DFT results

CuO (P42/mmc) | GGA-PBE | calculated band gap: 0.00 eV
zinc-blende ScN, neutral vacant Sc site, 32-atom cell, N-rich | r2SCAN meta-GGA | formation energy: 6.14 eV
TiNiAl4 (010) surface (Amm2), 7.8 Å film | MEAM (force field) | surface energy: 1.43 J/m²
CdHgSTe (R3m), Sb replacing Te, 1 in 7 | r2SCAN meta-GGA (remark: doubtful) | net spin moment of the cell: 0.250 μB | largest spin moment on one atom: 0.047 μB
SrMn2O4 (C2/c), neutral vacant Sr site, 28-atom cell, from the pure elements | r2SCAN meta-GGA (remark: doubtful: it includes the strain energy of another functional's geometry) | formation energy: 8.40 eV
BiSbTe3 (R3m), 2D sheet, 1 layer | r²SCAN+rVV10 (remark: doubtful) | ionization potential: 5.33 eV
Si3GeO8 (C2), neutral vacant Si site (site 2 of 2), 24-atom cell | PBE+D3(BJ) | net spin moment of the cell: 4 μB | largest spin moment on one atom: 0.932 μB
Cs2WCl6, (110)-oriented film, about 7 Å thick | rev-vdW-DF2 | density of states within about 0.2 eV of the Fermi level: 1.508 states/eV per atom
Pb3S2Se (I4/mmm), (110) surface, 9.0 Å film | GGA-PBEsol | mean distance to the nearest neighbour: 2.882 Å | distance between the film's outermost nuclei: 5.952 Å | shortest distance between two atoms: 2.828 Å
rhombohedral LaOF (R-3m), (0001) surface, 20.1 Å film | r2SCAN meta-GGA | ionization potential: 5.79 eV
ScGeSbTe4, neutral Te-on-Sb antisite defect in a sheet, 28-atom cell | GGA-PBEsol | height between the outermost atoms: 10.75 Å | mean outward shift of the defect site's first shell of neighbours: 0.082 Å | largest shift of a host atom: 1.415 Å
Sn3PtSe8 (C2/m), 2D sheet, 2 layers | LAK | electron affinity: 4.81 eV
WTiSiGe (Pmm2), Ta replacing W, 1 in 8 | GGA-PBEsol | substitution energy: -0.46 eV
wurtzite GaN (P63mc), Mg substituting for Ga, 1 in 18 | GGA-PBEsol | lattice constant a: 3.187 Å | lattice constant c: 5.201 Å | mean distance from the doped site to its 4 nearest neighbours: 2.042 Å | change in volume per atom: 0.705 %
CdMgMo2O8 (P2) | GGA-PBE | mean distance from Mo to its 4 nearest neighbours: 1.837 Å
beta-GaS (P63/mmc), sheet, 1 layer | PET-MAD-S 1.6+D3(BJ) (machine-learned potential) | cleavage energy: 0.31 J/m²
MgZnGe2O6 (R3), neutral Zn-on-Ge antisite defect (site 2 of 2), 40-atom cell | GGA-PBEsol | net spin moment of the cell: 2 μB | largest spin moment on one atom: 0.192 μB
InTaO4, (001)-oriented film, about 8 Å thick, with Se for the outermost O | GGA-PBEsol | mean distance to the nearest neighbour: 2.078 Å | height between the outermost atoms: 8.688 Å | distance from a replaced site to the nearest atom of the rest of the film: 2.445 Å
Cs2PdI6 (100) surface (I4/mmm), 13.3 Å film | HSE06@PBE | ionization potential: 6.55 eV
Li8Se3S (Pm-3m) | GGA-PBEsol | mean electronic relative permittivity: 4.317 | long-wavelength refractive index (mean over directions): 2.078 | birefringence (extraordinary less ordinary index): 0.000
rock-salt KCl (110) surface, 6.8 Å film | GGA-PBE | surface energy: 0.26 J/m² [lab value: KCl (Fm-3m): surface energy = 0.11 J/m² (298 K)]
PbCdSeTe (R3m), (11-20) surface, 8.5 Å film | GGA-PBE | calculated smallest direct gap: 1.356 eV
WSSe (P3m1), Cl replacing Se (site 1 of 4), 1 in 12 | AM05 (remark: doubtful: it includes the strain energy of another functional's geometry) | substitution energy: 1.35 eV
WAlN2 (P3m1) | SevenNet-0 (machine-learned potential) | volume: 11.6 Å³ per atom
TaNbSe8 (P422) | SevenNet-0 (machine-learned potential) | shear modulus (Hill average): 10.70 GPa | Young's modulus (Hill average): 28.17 GPa | elastic constant C11: 39.25 GPa | elastic constant C12: 24.92 GPa | elastic constant C13: 6.66 GPa | elastic constant C33: 77.90 GPa
MgCdS2 (11-20) surface (P3m1), 6.0 Å film | r²SCAN+D4 | electron affinity: 3.37 eV
NiClBr (R3m) | DFT-LDA | formation energy: -0.70 eV per atom
PdNiGe2 (Pmn21) | r2SCAN meta-GGA | formation energy: -0.31 eV per atom
WSiC2 (P63mc), Nb replacing W, 1 in 8 | DFT-LDA (remark: doubtful: it includes the strain energy of another functional's geometry) | substitution energy: -0.72 eV
Cs2ClBr (P4/mmm), S replacing Br, under +1.2% of biaxial strain in the (001) plane, 1 in 8 | PBE+D3(BJ) | calculated widest gap near the Fermi level: 4.019 eV | calculated gap between filled and empty levels: 0.000 eV
TiFe2Ni3O8 (C2/m) | CHGNet 0.3.0 (machine-learned potential) | shear modulus (Hill average): 33.56 GPa | Young's modulus (Hill average): 92.34 GPa | highest zone-centre vibration of the computed cell: 570.1 cm⁻¹ | energy of mixing from Fe3Ni3O8 and Ti3Ni3O8 in the R-3m structure: -56.27 meV/atom | Poisson's ratio (Hill average): 0.376 | longitudinal speed of sound in a polycrystal: 5.801 km/s
alpha-cristobalite SiO2 (P41212) | CHGNet 0.3.0 (machine-learned potential) | volume: 15.5 Å³ per atom [lab value: volume = 14.27 Å³/atom (diffraction)]